DFT results

According to PBE, B2 ZnTi (Pm-3m) has a bulk elastic modulus of 113 GPa.
At the MACE-MPA-0+D3(BJ) (machine-learned potential) level, Al2TeSe (R3m) shows a bulk elastic modulus of 30 GPa.
According to PET-MAD-S 1.6 (machine-learned potential), In2AuSb3 (P-3m1) has a bulk elastic modulus of 47 GPa.
According to PET-OMAD-S (machine-learned potential), Hf3Si3N8 (R3) has a bulk elastic modulus of 158 GPa.
Experiment gives BaSnO3 (Pm-3m) a bulk modulus of 145.87 GPa (ceramic, 298 K, 95% dense, derived from measured E and G). At the PET-OMAD-S (machine-learned potential) level, cubic BaSnO3 (Pm-3m) shows a bulk elastic modulus of 146 GPa.
According to MACE-MPA-0 (machine-learned potential), TlSc3N (Pm-3m) has a bulk elastic modulus of 101 GPa.
According to SevenNet-0 (machine-learned potential), Ti2V (P-6m2) has a bulk elastic modulus of 114 GPa.
At the PBEsol level, NbYO4 (Cmmm) shows a bulk elastic modulus of 182 GPa.
According to SevenNet-0+D3(BJ) (machine-learned potential), Li3SrScTe4 (P-43m) has a bulk elastic modulus of 28 GPa.
At the r2SCAN level, Si7Ge (P-43m) shows a bulk elastic modulus of 94 GPa.
According to PBEsol, Cr4CN3 (Pm-3m) (remark: not the ground state; doubtful) has a bulk elastic modulus of 293 GPa.
In experiments on NaBr (Fm-3m), the bulk modulus is 20.4 GPa (295 K, average of room-temperature measurements in Landolt-Börnstein). According to revPBE, NaBr (P6_3/mmc) (input structure: wurtzite (B4)) has a bulk elastic modulus of 14 GPa.
According to PBEsol, Sn4SSe3 (Pmmm) has a bulk elastic modulus of 57 GPa.
At the PET-OMAD-S+D3(BJ) (machine-learned potential) level, AlInGa3N5 (Cm) shows a bulk elastic modulus of 186 GPa.
According to SevenNet-l3i5+D3(BJ) (machine-learned potential), HfZrI4Cl4 (P2) has a bulk elastic modulus of 10 GPa.
At the MACE-MPA-0 (machine-learned potential) level, Sn3ScN4 (Pm-3m) shows a bulk elastic modulus of 112 GPa.
At the EAM (force field) level, Cu3Co (Pmmm) shows a bulk elastic modulus of 131 GPa.
At the r2SCAN level, WN2 (P6_3/mmc) shows a bulk elastic modulus of 387 GPa.
According to EAM (force field), AuPt3 (Pm-3m) (using the Fe3Au cell parameters) has a bulk elastic modulus of 559 GPa.
According to PET-OMat-S (machine-learned potential), Ga2AlP3 (P3m1) has a bulk elastic modulus of 77 GPa.
According to PBEsol, B20 RuSi has a bulk elastic modulus of 228 GPa.
In experiments on InP (F-43m), the bulk modulus is 71 GPa (cubic). According to PBEsol, zinc-blende InP (F-43m) has a bulk elastic modulus of 67 GPa.
At the PET-OMAD-S (machine-learned potential) level, ZrSi5Ge5C (Cm) shows a bulk elastic modulus of 86 GPa.
As measured, unstrained PbZrO3 (orthorhombic (I), Pbam) has a bulk modulus of 154 GPa (K0' fixed at 4, Birch-Murnaghan fit, X-ray diffraction). At the vdW-DF level, PbZrO3 (Pm-3m) (on the lattice of PbTiO3) shows a bulk elastic modulus of 283 GPa.
According to LDA, Ti2S3Se (P3m1) has a bulk elastic modulus of 51 GPa.
According to PBE, PbLi2O2 (C2/c) has a bulk elastic modulus of 33 GPa.
Measurements on Si (Cmcm) find a bulk modulus of 91 GPa (powder, synchrotron X-ray diffraction in a diamond anvil cell). At the Stillinger-Weber (force field) level, open-framework Si (Si24) (Cmcm) shows a bulk elastic modulus of 88 GPa.
According to rev-vdW-DF2, NbSeTe (P6_3mc) has a bulk elastic modulus of 41 GPa.
According to rigid-ion Morse (force field), FeAlO3 (R32) (remark: not the ground state) has a bulk elastic modulus of 253 GPa.
At the PBE level, Nb2ZrBa3O9 (P-3m1) shows a bulk elastic modulus of 162 GPa.
According to rVV10, Sn3WTe8 (P-6m2) (using the WMo3Te8 cell parameters) (remark: doubtful: differences from other cells or methods may come from unequal k-meshes, smearings or other settings) has a bulk elastic modulus of 68 GPa.
At the PBE level, NbGe (Fm-3m) shows a bulk elastic modulus of 140 GPa.